First-principles data

Compound; Symmetry; experimental value; Method; Result
fluorite calcium fluoride; -; shear modulus = 41.8 GPa (fluorite), Young's modulus = 111 GPa (polycrystal, conventional grain size), C11 = 164.6 GPa (fluorspar, single crystal, 298 K), C12 = 43.98 GPa (single crystal, 298 K), C44 = 33.9 GPa (293 K); DFT (PBEsol); "shear modulus (Hill average) 42.12 GPa; Young's modulus (Hill average) 108.9 GPa; elastic constant C11 166.0 GPa; elastic constant C12 48.18 GPa; elastic constant C44 33.56 GPa"
AlSb (aluminum antimonide); -; shear modulus = 31.9 GPa, Young's modulus = 83 GPa (polycrystal, 298 K), C11 = 87.7 GPa (single crystal, 300 K), C12 = 43.4 GPa, C44 = 41.55 GPa (sphalerite, 300 K, ultrasonic wave propagation); PET-OMAD-S (machine-learned potential); "shear modulus (Hill average) 29.35 GPa; Young's modulus (Hill average) 73.01 GPa; elastic constant C11 74.40 GPa; elastic constant C12 34.00 GPa; elastic constant C44 37.71 GPa; highest zone-centre vibration of the computed cell 339.8 cm⁻¹"
CoAgAl3; #156; -; PET-OMat-S (machine-learned potential); "shear modulus (Hill average) 61.36 GPa; Young's modulus (Hill average) 155.3 GPa; elastic constant C11 186.3 GPa; elastic constant C12 76.15 GPa; elastic constant C13 65.02 GPa; elastic constant C33 209.9 GPa"
rhombohedral germanium telluride; -; shear modulus = 23.4 GPa (ultrasonic pulse-echo time of flight), Young's modulus = 50.9 GPa (resonant ultrasound spectroscopy at room temperature); PET-OMAD-S (machine-learned potential); "shear modulus (Hill average) 27.53 GPa; Young's modulus (Hill average) 67.19 GPa; elastic constant C11 88.26 GPa; elastic constant C12 20.10 GPa; elastic constant C13 27.52 GPa; elastic constant C33 46.54 GPa"
WNbC; #160; -; SevenNet-l3i5 (machine-learned potential); "shear modulus (Hill average) 61.00 GPa; Young's modulus (Hill average) 166.7 GPa; elastic constant C11 277.0 GPa; elastic constant C12 160.1 GPa; elastic constant C13 171.5 GPa; elastic constant C33 319.9 GPa"
Rb3As (rubidium arsenide); #194; -; DFT (PBEsol); "shear modulus (Hill average) 4.94 GPa; Young's modulus (Hill average) 13.04 GPa; elastic constant C11 19.54 GPa; elastic constant C12 12.19 GPa; elastic constant C13 4.36 GPa; elastic constant C33 27.58 GPa"
CaO (calcium oxide); -; shear modulus = 81.4 GPa (rock salt, 298 K, Hill average of single-crystal constants, ultrasonic pulse), Young's modulus = 181 GPa (polycrystal, 273 K), C11 = 219.4 GPa (Brillouin scattering), C12 = 59 GPa (NaCl type, single crystal, 298 K, adiabatic), C44 = 80.32 GPa (rock salt, 298 K, sound velocities); PET-OMAD-S (machine-learned potential); "shear modulus (Hill average) 76.16 GPa; Young's modulus (Hill average) 185.6 GPa; elastic constant C11 217.8 GPa; elastic constant C12 55.89 GPa; elastic constant C44 73.12 GPa; highest zone-centre vibration of the computed cell 378.0 cm⁻¹"
LaSc3As4; #221; -; PET-OMAD-S (machine-learned potential); "shear modulus (Hill average) 34.85 GPa; Young's modulus (Hill average) 89.09 GPa; highest zone-centre vibration of the computed cell 237.8 cm⁻¹; energy of mixing from ScAs and LaAs in the Fm-3m structure 134.2 meV/atom; Poisson's ratio (Hill average) 0.278; longitudinal speed of sound in a polycrystal 4.628 km/s"
cubic Laves phase LaMg2; -; -; PET-MAD-S 1.6 (machine-learned potential); "shear modulus (Hill average) 19.38 GPa; Young's modulus (Hill average) 48.45 GPa; elastic constant C11 61.32 GPa; elastic constant C12 17.71 GPa; elastic constant C44 17.92 GPa; Poisson's ratio (Hill average) 0.250"
ZnTe (zinc telluride); -; shear modulus = 23.5 GPa, Young's modulus = 61.1 GPa, C11 = 72.2 GPa (cubic), C12 = 40.7 GPa (cubic), C44 = 31.15 GPa (cubic, single crystal, 298 K, constant E), Poisson's ratio = 0.3; DFT (PBEsol); "shear modulus (Hill average) 24.45 GPa; Young's modulus (Hill average) 63.24 GPa; elastic constant C11 72.13 GPa; elastic constant C12 40.43 GPa; elastic constant C44 32.69 GPa; Poisson's ratio (Hill average) 0.293"
SrGa4; Fmmm; -; PET-OMAD-S (machine-learned potential); "shear modulus (Hill average) 15.44 GPa; Young's modulus (Hill average) 42.13 GPa; elastic constant C11 64.14 GPa; elastic constant C12 49.86 GPa; elastic constant C13 35.82 GPa; elastic constant C33 97.08 GPa"
Heusler ZrNi2In; Fm-3m; -; PET-OMAD-S (machine-learned potential); "shear modulus (Hill average) 54.70 GPa; Young's modulus (Hill average) 145.7 GPa; elastic constant C11 191.2 GPa; elastic constant C12 120.2 GPa; elastic constant C44 73.13 GPa; Poisson's ratio (Hill average) 0.331"
ZrW3N4; #221; -; PET-OMAD-S (machine-learned potential); "shear modulus (Hill average) 114.6 GPa; Young's modulus (Hill average) 311.7 GPa; elastic constant C11 648.6 GPa; elastic constant C12 234.4 GPa; elastic constant C44 75.36 GPa; Poisson's ratio (Hill average) 0.360"
NbSiC2; P-4m2; -; PET-OMAD-S (machine-learned potential); "shear modulus (Hill average) 65.12 GPa; Young's modulus (Hill average) 176.1 GPa; elastic constant C11 327.3 GPa; elastic constant C12 94.53 GPa; elastic constant C13 158.5 GPa; elastic constant C33 316.3 GPa"
Be2TeSe; #115; -; PET-OMAD-S (machine-learned potential); "shear modulus (Hill average) 42.48 GPa; Young's modulus (Hill average) 105.2 GPa; highest zone-centre vibration of the computed cell 582.9 cm⁻¹; energy of mixing from BeTe and BeSe in the F-43m structure 38.62 meV/atom; Poisson's ratio (Hill average) 0.238; longitudinal speed of sound in a polycrystal 5.073 km/s"
Sr2TeS; P4/mmm; -; DFT (PBEsol); "shear modulus (Hill average) 26.47 GPa; Young's modulus (Hill average) 65.59 GPa; highest zone-centre vibration of the computed cell 170.6 cm⁻¹; energy of mixing from SrS and SrTe in the Fm-3m structure 101.2 meV/atom; Poisson's ratio (Hill average) 0.239; longitudinal speed of sound in a polycrystal 4.197 km/s"